{"formula": "tetragonal TiMo2Al2", "sg": "P4/mbm, No. 127", "xc": "SCAN", "volume [Å³ per atom]": 15.4}
{"formula": "orthorhombic Mg2CdIr9", "sg": "Imm2, No. 44", "xc": "MACE-MPA-0 (machine-learned potential)", "volume [Å³ per atom]": 14.9}
{"formula": "tetragonal CaCo2B2O", "sg": "I4/mmm, No. 139", "xc": "DFT-HSE06", "volume [Å³ per atom]": 10.1}
{"formula": "triclinic Mg2Cd2SeS3", "sg": "P1, No. 1", "xc": "BLYP", "volume [Å³ per atom]": 26.1}
{"formula": "La2Ga2O2Se3S", "sg": "Pmc21", "xc": "HISS", "volume [Å³ per atom]": 19.8}
{"formula": "ZrRh2Au", "sg": "P4/mmm", "xc": "TM", "volume [Å³ per atom]": 15.8}
{"formula": "antifluorite Sr2Si", "case": "-0.8% biaxial strain in the (001) plane", "experiment": "unstrained Sr2Si (Pnma): volume = 33.35 Å³/atom (diffraction)", "xc": "vdW-DF-cx", "volume [Å³ per atom]": 35.6}
{"formula": "cubic ZrSi", "sg": "F-43m, No. 216", "experiment": "ZrSi (Cmcm): volume = 17.49 Å³/atom (diffraction)", "xc": "optPBE-vdW", "volume [Å³ per atom]": 28.5}